## hexagonal Au₅Sr [P6/mmm]
PBEsol results
remark: doubtful: it includes the strain energy of another functional's geometry
enthalpy of formation: -0.4 eV per atom

## monoclinic ordered W₀.₅Mo₀.₅O₃ [P2₁]
PBEsol results
enthalpy of formation: -2.1 eV per atom

## Ga3Al3N2As4 [P3m1]
PBEsol results
enthalpy of formation: -0.3 eV per atom

## ScTaO4 [P-4m2]
RPBE results
remark: doubtful: it includes the strain energy of another functional's geometry
enthalpy of formation: -2.9 eV per atom

## tetragonal O₃SnZn₂ [I4̄m2]
PBEsol results
enthalpy of formation: -1.2 eV per atom

## orthorhombic ordered Sn₀.₅Si₀.₅O₂ [Pmn2₁]
MACE-MPA-0 (machine-learned potential) results
enthalpy of formation: -2.2 eV per atom

## rhombohedral MoSeTe [R3m]
PBE+D3(BJ) results
enthalpy of formation: -0.5 eV per atom

## orthorhombic Cu₂NiPt [Pmm2]
PBEsol results
remark: doubtful: it includes the strain energy of another functional's geometry
enthalpy of formation: 0.0 eV per atom

## monoclinic MoO₅W [C2/m], C2/m order with 71% unlike pairs
r2SCAN results
remark: doubtful: it includes the strain energy of another functional's geometry
enthalpy of formation: -2.2 eV per atom

## monoclinic As₂GaIn₂Sb [Cm]
rSCAN results
remark: doubtful: it includes the strain energy of another functional's geometry
enthalpy of formation: -0.3 eV per atom

## rhombohedral AlBN₂ [R3m]
PET-OMat-S (machine-learned potential) results
enthalpy of formation: -1.0 eV per atom

## Hf2TiMoSi4 [Pmm2]
PBEsol results
enthalpy of formation: -0.4 eV per atom

## TiZrO4 [Pmn21]
PBEsol results
enthalpy of formation: -3.3 eV per atom
experiment: TiZrO4 (alloy, Pbcn): formation enthalpy -2024 kJ/mol (298.15 K, oxide-melt solution calorimetry)

## hexagonal GePt₃Si₂Ti₃ [P6̄2m]
PBE+SOC results
remark: doubtful: it includes the strain energy of another functional's geometry
enthalpy of formation: -0.9 eV per atom

## hexagonal Se₈W₃Zr [P6̄m2]
PBE+D3(BJ) results
enthalpy of formation: -0.7 eV per atom

## LaPd2As2 [P4/mmm]
PBE results
enthalpy of formation: -0.9 eV per atom